Computed values

| compound | symmetry | functional | computed energy gap [eV] | measured |
|---|---|---|---|---|
| Zn3N2 | Ia-3 | r²SCAN+rVV10 | 0.12 | Zn3N2 (cubic anti-bixbyite, Ia-3): band gap 1.2 eV (film, optical transmittance and reflectance) |
| Y2Ni12Si7 | P-6 | r²SCAN | 0.00 | - |
| MgPo | F-43m | DD-r²SCANH with spin-orbit coupling | 1.71 | - |
| K2CdTe2 | Ibam | DD-RSH-CAM with spin-orbit coupling | 3.25 | - |
| HgZn8Fe3(PO4)8 | P-1 | r²SCANh | 2.23 | - |
| PbGeS2 | Pmc2_1 | HSE06 | 1.52 | - |
| Li4Cu3Ni3Te2O16 | Cm | r²SCAN | 0.00 | - |
| ZnGa7Al8Sb16 | P1 | HSEsol | 0.00 | - |
| MgCdZnMnTi4O12 | P1 | r²SCAN+U | 2.63 | - |
| CuTi6N4 | Cmcm | HSE06 | 0.00 | - |
| LaPd6Sb4 | P-6m2 | r²SCAN | 0.00 | - |
| Ga8As7P | F-43m | an optimally tuned hybrid with spin-orbit coupling | 1.46 | - |
| Zr2Si | I4/mcm | r²SCAN+rVV10 | 0.00 | band gap 0 eV (tetragonal, metallic, no gap) |
| SrMg7Hg8Zn16Se32 | P-42m | HSEsol | 1.86 | - |
| ScInS3 | Fddd | HSE06 | 2.36 | - |
| Hf24MnSi15 | Imm2 | r²SCAN | 0.00 | - |
| Bi4Ta2O11 | P-1 | HSE06 | 4.07 | - |
| Ba2Cu2S3 | C2/m | an optimally tuned hybrid with spin-orbit coupling | 2.11 | - |
| SrIn3 | P6_3/mmc | r²SCAN | 0.00 | - |
| Co4Pt | P21/m | r²SCAN+rVV10 | 0.00 | - |
| Li2Gd2Sb2Se9 | Pbam | HSE06 | 0.84 | - |
| NaSi2N3 | Cmc21 | HSE06 | 5.83 | - |
| CsPtGe | P6_3/mmc | r²SCAN | 0.00 | - |
| HgGa2Te2 | R-3m | HSE06 | 0.68 | - |